First-principles data

At the r2SCAN level, Dy2Ti2O7 in Fd-3m, No. 227 shows a bulk elastic modulus of 208 GPa. Measurements on it find a bulk modulus of 197 GPa (single crystal, resonant ultrasound spectroscopy).
At the r2SCAN level, TlZn8Co15S32 in R-3m, No. 166 shows a bulk elastic modulus of 111 GPa.
According to r2SCAN+rVV10, Cs12HfSiTe2F16 in Cmmm, No. 65 has a bulk elastic modulus of 24 GPa.
According to PBEsol, LiRuAl2 in Fm-3m, No. 225 has a bulk elastic modulus of 131 GPa.
According to r2SCAN+U, CsFeTi2O6 in Immm, No. 71 has a bulk elastic modulus of 76 GPa.
At the r2SCAN level, FeGa2 in P4/mmm, No. 123 shows a bulk elastic modulus of 98 GPa.
According to r2SCAN, ThPt3 in R-3m has a bulk elastic modulus of 196 GPa.
At the r2SCAN level, LuCuO2 in P63/mmc shows a bulk elastic modulus of 136 GPa.
At the r2SCAN+rVV10 level, 2H-TaTe2 shows a bulk elastic modulus of 34 GPa.
At the r2SCAN+rVV10 level, BaAl2As2 in P21/c, No. 14 shows a bulk elastic modulus of 45 GPa.
At the r2SCAN level, ScHf8TiN12 in P-1, No. 2 shows a bulk elastic modulus of 225 GPa.
According to r2SCAN, La2SiC in I-42d, No. 122 has a bulk elastic modulus of 63 GPa.
At the r2SCAN level, Pd3Cd in P63/mmc, No. 194 shows a bulk elastic modulus of 152 GPa.
At the r2SCAN+rVV10 level, Ga2O3 in R-3m, No. 166 shows a bulk elastic modulus of 92 GPa. Experimentally, Ga2O3 (β, C2/m) has a bulk modulus of 185 GPa (single crystal).
At the r2SCAN level, Li11(PO4)4 in P21/m, No. 11 shows a bulk elastic modulus of 66 GPa.
According to r2SCAN, Sn4Nb8W5O39 in P4, No. 75 has a bulk elastic modulus of 131 GPa.
According to r2SCAN+rVV10, NaZnGa3GeTe4 in P213, No. 198 has a bulk elastic modulus of 41 GPa.
According to r2SCAN+rVV10, IrAuSn2 in P-3m1, No. 164 has a bulk elastic modulus of 130 GPa.
At the r2SCAN level, Hf6Pd16Ga7 in Fm-3m, No. 225 shows a bulk elastic modulus of 170 GPa.
According to r2SCAN+rVV10, NiAg2Sn3 in P63/mmc, No. 194 has a bulk elastic modulus of 88 GPa.
According to r2SCAN, CdZrO3 in Pnma, No. 62 has a bulk elastic modulus of 181 GPa.
According to r2SCAN, Mg3Ga4O9 in C2/m, No. 12 has a bulk elastic modulus of 173 GPa.
At the r2SCAN+rVV10 level, NdOCl in P4/nmm shows a bulk elastic modulus of 89 GPa.
According to r2SCAN, Sr3U2N6 in C2/m, No. 12 has a bulk elastic modulus of 106 GPa.